DFT results

[PET-OMAD-S (machine-learned potential)] Ge3N4 [I-43d, no. 220] (remark: without LO-TO splitting): highest-frequency Γ mode without LO–TO splitting = 832 cm⁻¹; vs measured: Ge3N4 (Fd-3m): highest zone-centre phonon 856 cm⁻¹ (powder, Raman spectroscopy)
[DFT (PBEsol)] CaMg2Sb2 [P-3m1, no. 164], -1.2% (10-10) biaxial strain (remark: without LO-TO splitting): highest-frequency Γ mode without LO–TO splitting = 248 cm⁻¹
[MACE-MPA-0 (machine-learned potential)] FeCoNi2 [Pmm2, no. 25] (remark: without LO-TO splitting): highest-frequency Γ mode without LO–TO splitting = 257 cm⁻¹
[MACE-MPA-0 (machine-learned potential)] NbNiAl2 [I-4m2, no. 119], (001) in-plane biaxial strain of +3%, no out-of-plane cell relaxation (remark: without LO-TO splitting): highest-frequency Γ mode without LO–TO splitting = 300 cm⁻¹
[r2SCAN meta-GGA] frankdicksonite (BaF2) (remark: without LO-TO splitting): highest-frequency Γ mode without LO–TO splitting = 243 cm⁻¹; vs measured: highest zone-centre phonon 240.9 cm⁻¹ (fluorite, single crystal, 300 K, Raman spectroscopy)
[PET-OMAD-S (machine-learned potential)] cuprite (Cu2O), +2.4% (111) biaxial strain (remark: without LO-TO splitting): highest-frequency Γ mode without LO–TO splitting = 658 cm⁻¹; vs measured: unstrained Cu2O (Pn-3m): highest zone-centre phonon 79 meV (Γ4- (Γ15-) mode)
[CHGNet 0.3.0 (machine-learned potential)] cubic PbHfO3 (remark: without LO-TO splitting): highest-frequency Γ mode without LO–TO splitting = 529 cm⁻¹
[EAM (force field)] hcp Zr, [11-20] axis strained uniaxially by +1% (remark: without LO-TO splitting): highest-frequency Γ mode without LO–TO splitting = 181 cm⁻¹
[PET-MAD-S 1.6 (machine-learned potential)] HgTe [P3221], +2.25% biaxial strain in the (0001) plane (remark: without LO-TO splitting): highest-frequency Γ mode without LO–TO splitting = 183 cm⁻¹; vs measured: HgTe (zinc blende, F-43m): highest zone-centre phonon 116 cm⁻¹ (film, 1.5 K, resonant Raman scattering)
[PET-OMAD-S (machine-learned potential)] Ca2CdSb [Amm2, no. 38] (remark: without LO-TO splitting): highest-frequency Γ mode without LO–TO splitting = 171 cm⁻¹
[PET-OMAD-S (machine-learned potential)] NiAs-type TiS, +2.25% (0001) biaxial strain (remark: without LO-TO splitting): highest-frequency Γ mode without LO–TO splitting = 339 cm⁻¹
[PET-OMAD-S (machine-learned potential)] Nb2TiRe [P2/m, no. 10], (001) in-plane biaxial strain of +2.4%, no out-of-plane cell relaxation (remark: without LO-TO splitting): highest-frequency Γ mode without LO–TO splitting = 229 cm⁻¹
[PBE+D3] ordered Al0.75In0.25P [P-43m, no. 215], +0.5% (001) biaxial strain (remark: without LO-TO splitting): highest-frequency Γ mode without LO–TO splitting = 423 cm⁻¹
[PET-OMat-S (machine-learned potential)] TaCo7 [P4/mmm, no. 123] (remark: without LO-TO splitting): highest-frequency Γ mode without LO–TO splitting = 246 cm⁻¹
[MACE-MPA-0 (machine-learned potential)] Re3Pd5 [Pmm2, no. 25] (remark: without LO-TO splitting): highest-frequency Γ mode without LO–TO splitting = 198 cm⁻¹
[rev-vdW-DF2] C [Fmmm, no. 69] (remark: without LO-TO splitting): highest-frequency Γ mode without LO–TO splitting = 1557 cm⁻¹; vs measured: C (Fmmm): highest zone-centre phonon 1584 cm⁻¹ (nanostructure, Raman)
[Tersoff (force field)] zinc-blende SiGe [F-43m], -2.25% biaxial strain in the (001) plane, other dimensions held (remark: without LO-TO splitting): highest-frequency Γ mode without LO–TO splitting = 476 cm⁻¹; vs measured: Si0.5Ge0.5 (diamond-type random alloy, Fd-3m): highest zone-centre phonon 490 cm⁻¹ (film, 300 K, Raman scattering)
[PET-MAD-S 1.6+D3(BJ) (machine-learned potential)] YSc2InN4 [I4/mmm, no. 139], under +2.25% shear between [110] and [001] (remark: without LO-TO splitting): highest-frequency Γ mode without LO–TO splitting = 539 cm⁻¹
[EAM (force field)] CoPtAl2 [Fm-3m] (remark: without LO-TO splitting): highest-frequency Γ mode without LO–TO splitting = 261 cm⁻¹
[GFN1-xTB (tight binding)] wurtzite InP (remark: without LO-TO splitting): highest-frequency Γ mode without LO–TO splitting = 336 cm⁻¹; vs measured: InP (F-43m): highest zone-centre phonon 304 cm⁻¹ (at room temperature, by Raman scattering, on a single crystal)
[PET-MAD-S 1.6+D3(BJ) (machine-learned potential)] Rb4TiPtBr12 [P-3m1] (remark: without LO-TO splitting): highest-frequency Γ mode without LO–TO splitting = 286 cm⁻¹
[DFT (PBE)] CsNbO3 [P4mm, no. 99] (remark: without LO-TO splitting): highest-frequency Γ mode without LO–TO splitting = 840 cm⁻¹
[AM05] SiGe7 [P-43m] (remark: without LO-TO splitting): highest-frequency Γ mode without LO–TO splitting = 381 cm⁻¹
[r2SCAN meta-GGA] theta-CuGa2 [P4/mmm], +4.5% biaxial strain in the (001) plane (remark: without LO-TO splitting): highest-frequency Γ mode without LO–TO splitting = 238 cm⁻¹
[optB88-vdW] CdHgSe2 [P3m1], +2.4% uniaxial strain along [1-100] (remark: without LO-TO splitting): highest-frequency Γ mode without LO–TO splitting = 172 cm⁻¹
[DFT (PBE)] SrPtSb [P-6m2, no. 187] (remark: without LO-TO splitting): highest-frequency Γ mode without LO–TO splitting = 182 cm⁻¹
[PET-OMat-S (machine-learned potential)] Sn2SSe3 [C2] (remark: doubtful: it relaxed to a cell whose proportions differ from the given one's by over 8%; without LO-TO splitting): highest-frequency Γ mode without LO–TO splitting = 319 cm⁻¹
[DFT (PBE)] Ca2TiSnO6 [Amm2, no. 38] (remark: without LO-TO splitting): highest-frequency Γ mode without LO–TO splitting = 791 cm⁻¹
[DFT (PBE)] wurtzite InSb, +2% (11-20) biaxial strain (remark: without LO-TO splitting): highest-frequency Γ mode without LO–TO splitting = 162 cm⁻¹; vs measured: unstrained InSb (F-43m): highest zone-centre phonon 179.5 cm⁻¹ (300 K, THz-TDS and far-FTIR reflectivity)
[MACE-MPA-0 (machine-learned potential)] CuTaRuCo5 [Pmm2, no. 25] (remark: without LO-TO splitting): highest-frequency Γ mode without LO–TO splitting = 229 cm⁻¹
[PET-MAD-S 1.6 (machine-learned potential)] GaYN2 [Cm] (remark: without LO-TO splitting): highest-frequency Γ mode without LO–TO splitting = 697 cm⁻¹
[PET-OMat-S (machine-learned potential)] FeCo2NiB2 [Cm] (remark: without LO-TO splitting): highest-frequency Γ mode without LO–TO splitting = 517 cm⁻¹